Simulation summary

[r2SCAN+D3(BJ)] YZnSbS in #166: E_form = -1.3 eV atom⁻¹
[DFT (r2SCAN)] D022 TaAl₃ in #139, -1.5% (100) biaxial strain: softest optical mode frequency at q = 0 (negative if unstable) = 172.1 cm⁻¹
[DFT (r2SCAN)] TiIrAgCu in #216, keeping the TiIrPdCu lattice: theoretical electronic band gap = 0.0 eV
[DFT (r2SCAN)] ScAlN2 in R-3m, +3% biaxial strain in the (0001) plane: mean atomic volume = 10 Å³/atom
[MACE-MPA-0 (machine-learned potential)] AlGeTe2 in R-3m: elastic stiffness coefficient c44 = 43.07 GPa, ν (Hill average) = 0.249, polycrystalline longitudinal elastic wave velocity v_l = 3.927 km s⁻¹, transverse sound velocity v_t of the polycrystalline aggregate = 2.271 km s⁻¹, Debye temperature (elastic) = 253.3 K
[hybrid DFT (HSE06)] CuSn in #191 (remark: without LO-TO splitting): maximum zone-center phonon frequency (no LO-TO splitting) = 191 cm⁻¹
[DFT-PBEsol] VPtGa in #216 (remark: doubtful: the gap is so narrow that the bands may be inverted): harmonic mean of the directional hole effective masses = 0.341 m_0
[r2SCAN+rVV10] Sc₂RhNi in #123: E_form = -0.8 eV atom⁻¹
[hybrid DFT (HSE06)] MgSn in #221, keeping the InSn lattice (remark: doubtful): average electron speed at the Fermi level = 14.17 10⁵ m/s
[DSH] Cs₂Rb₂OIBr in #107: theoretical smallest valence-to-conduction band gap at the same k-point = 4.256 eV
[DFT-PBEsol] K₂BrCl in #187: average high-frequency dielectric constant = 2.143, isotropically averaged refractive index n(λ → ∞) = 1.464, extraordinary minus ordinary refractive index = 0.041
[DFT (LDA)] Mg₂LaSi₂ in #123: density of electronic states g(E) within roughly 0.2 eV on either side of the Fermi level = 0.337 states/eV per atom
[DFT-PBEsol] BaCuGa in #187: bulk resistivity × MFP, basal plane = 16.33 10⁻¹⁶ Ω m², c-axis resistivity scaling figure of merit (ρ_0λ) = 10.75 10⁻¹⁶ Ω m²
[DFT (r2SCAN)] InAlWO₆ in #163: total (electronic + ionic) dielectric constant = 22
[r2SCAN+D3(BJ)] Be₂Br₃I in #8: mean atomic volume = 29 Å³/atom
[DFT (r2SCAN)] Hf₂PdN in #160: mean atomic volume = 15 Å³/atom
[DFT-PBEsol] TaZnNi in #194: density of electronic states g(E) within roughly 0.2 eV on either side of the Fermi level = 0.546 states/eV per atom, VRH shear modulus G = 56.12 GPa, VRH-averaged elastic modulus E = 153.9 GPa, elastic stiffness coefficient c11 = 280.4 GPa, elastic stiffness coefficient c12 = 217.5 GPa, elastic stiffness coefficient c13 = 110.6 GPa
[MACE-MPA-0 (machine-learned potential)] Pd2AuIn4 in C2/m, +4.5% shear strain between [010] and [001] (remark: without LO-TO splitting): maximum zone-center phonon frequency (no LO-TO splitting) = 147 cm⁻¹
[N12-SX] K₂CdZnP₂ in #187: theoretical electronic band gap = 1.1 eV
[DFT (r2SCAN)] pyrite-type GeN₂ in #205, at p = 10 GPa: a-axis length = 4.626 Å, calculated density = 6.752 g/cm3, mean nearest-neighbour distance = 1.626 Å, shortest Ge–neighbor distance in the first coordination shell = 1.985 Å, maximum distance from Ge to its first-shell neighbors = 1.985 Å, (V − V_0)/V_0 = -3.310 % [observed: GeN2 (Pa-3) at ambient pressure: a = 4.67 Å]
[DFT (LDA)] Pb₅Se₃Te₂ in #71 (remark: without LO-TO splitting): maximum zone-center phonon frequency (no LO-TO splitting) = 140 cm⁻¹
[DD-PBE0] HfZrO₄ in #119: theoretical electronic band gap = 6.5 eV
[DFT-PBEsol] ScNbSe₄ in #13: bulk modulus B = 56 GPa
[DFT (r2SCAN)] AgTlSe in #62, -2.4% (010) biaxial strain: mean atomic volume = 24 Å³/atom [observed: unstrained AgTlSe (Pnma): volume = 25.11 Å³/atom (diffraction)]